First-principles data

[revPBE+D3(BJ)] Ag2CuAl2 (space group Immm), (001) slab, 20.4 Å film (remark: doubtful): density of states within about 0.2 eV of the Fermi level = 0.418 states/eV per atom
[HSE06] GeS2 (space group P3221), (10-10) slab, 11.5 Å film: computed band gap = 3.03 eV; vs measured: bulk GeS2 (amorphous): optical gap = 3.07 eV
[PBE] Zn2SO (space group P3m1) (remark: doubtful: it includes the strain energy of another functional's geometry): energy of mixing from ZnO and ZnS in the P63mc structure = 133.3 meV/atom
[PBEsol] TaWMoN3 (space group P3m1), O-for-N substitution (ON) (next to 3 Mo and 3 Ta), 1 in 12 (remark: doubtful: it includes the strain energy of another functional's geometry): substitution energy = -0.58 eV
[HSE06@PBE] alpha-GeTe, (11-20) slab, 10.4 Å film: ionization energy = 4.82 eV
[PBEsol] HfWC (space group P3m1): volume = 13.8 Å³ per atom
[PET-OMAD-S (machine-learned potential)] TaAs2 (space group C2/m), (100) surface, 8.1 Å film: surface energy = 1.56 J/m²
[SevenNet-l3i5 (machine-learned potential)] tungstenite (WS2) (space group P63/mmc), two-dimensional (2D) nanosheet, 1 layer (remark: doubtful: it includes the strain energy of another functional's geometry): formation energy = -0.84 eV per atom
[WC] SrCu2O3 (space group Pmmn), Lu substituting for Sr, 1 in 8 (remark: doubtful: it includes the strain energy of another functional's geometry): substitution energy = -1.54 eV
[WC] Ga2Al2P3As (space group Cm), (010) slab, 3.9 Å film: ionization energy = 5.65 eV
[PBEsol] CsKSe3 (space group Cm): hole mass (harmonic mean over directions) = 1.383 m_e
[PBEsol] SnGe (space group P3m1), In substituting for Sn (next to 4 Sn), 1 in 12: density of states within about 0.4 eV of the Fermi level = 0.146 states/eV per atom
[MACE-MPA-0 (machine-learned potential)] Na2HgO2 (space group I4/mmm), (100) slab, 3.5 Å film: surface energy = 0.34 J/m²
[LAK] MgO (space group Fm-3m), (110) surface, 10.4 Å film (remark: doubtful: it includes the strain energy of another functional's geometry): surface energy = 2.47 J/m²; vs measured: MgO (Fm-3m): mean surface energy = 1 J/m² (298 K)
[MACE-MPA-0 (machine-learned potential)] Pt2CuZn (space group Fm-3m), (110) slab, 8.5 Å film: surface energy = 1.31 J/m²
[HSE06@PBE] Mg3Zn3SSe5 (space group Cm): computed smallest direct gap = 2.569 eV
[WC] HfTiSi2 (space group Pmc21), (010) slab, 15.4 Å film: work function = 3.96 eV
[TPSS] RuRh (space group R-3m), neutral O interstitial defect (O_{i}), 32-atom cell: density of states within about 0.4 eV of the Fermi level = 1.152 states/eV per atom
[r²SCAN] CuPt-ordered In2AsSb (space group R3m): computed band gap = 0.00 eV; vs measured: InAs0.50Sb0.50 (alloy, zinc blende, F-43m): band gap = 0.11 eV (film, 5 K, magneto-infrared transmission)
[PBE] cubic diamond (C), neutral Li interstitial defect (Li_{i}), 32-atom cell: largest shift of a host atom = 0.091 Å
[PET-OMAD-S (machine-learned potential)] CuPt-ordered InGaAs2 (space group R3m), Pb-for-Ga substitution (PbGa), 1 in 7: substitution energy = 1.14 eV
[PBE+D3(BJ)] Mo2SSe3 (space group P3m1), neutral Mo vacancy (VMo) (next to 3 S and 3 Se), 24-atom cell: mean outward shift of the defect site's first shell of neighbours = -0.031 Å, largest shift of a host atom = 0.111 Å
[r²SCAN] CaHfO2Te (space group I4mm), (100) surface, 5.7 Å film (remark: doubtful: it includes the strain energy of another functional's geometry): surface energy = 1.36 J/m²
[PBE] 1T'-MoTe2, two-dimensional (2D) nanosheet, 1 layer: density of states within about 0.2 eV of the Fermi level = 0.261 states/eV per atom
[PBE] ZnHfO3 (space group R3c): elastic constant C33 = 256.1 GPa, elastic constant C44 = 87.37 GPa, Poisson's ratio (Hill average) = 0.309, longitudinal speed of sound in a polycrystal = 6.060 km/s, transverse speed of sound in a polycrystal = 3.186 km/s, elastic Debye temperature = 465.0 K
[rev-vdW-DF2] GeSb2SeTe3 (space group R3m), two-dimensional (2D) nanosheet, 2 layers: mean distance to the nearest neighbour = 2.929 Å, height between the outermost atoms = 24.47 Å, mean spacing of the layers = 13.66 Å
[PBE] NiGe, (100) slab, about 8 Å thick, with Si for the outermost Ge: work function = 4.80 eV
[r²SCAN] Pb2NiWO6 (space group Fm-3m): lattice constant a = 7.947 Å, density = 9.966 g/cm³, mean distance to the nearest neighbour = 2.115 Å, mean distance from Pb to its 12 nearest neighbours = 2.810 Å; vs measured: a = 7.977 Å (cubic perovskite, 298 K, synthesised at high pressure, X-ray powder diffraction)
[PBEsol] Li2PNO2 (space group Cmc21), Sn-for-P substitution (SnP), 1 in 6: lattice constant a = 9.184 Å, lattice constant b = 5.455 Å, lattice constant c = 4.833 Å, mean distance from the doped site to its 4 nearest neighbours = 1.973 Å, change in volume per atom = 5.608 %
[PBEsol] TaRuN (space group P4/nmm), neutral Ru vacancy (VRu), 24-atom cell: density of states within about 0.4 eV of the Fermi level = 0.595 states/eV per atom
[r²SCAN] Zr3Se2S4, two-dimensional (2D) nanosheet (remark: doubtful): electron effective mass = 0.50 electron masses
[MACE-MPA-0 (machine-learned potential)] MgCdSn2O6 (space group R3), neutral Sn vacancy (VSn) (site 2 of 2), 40-atom cell, from the pure elements: formation energy = 10.18 eV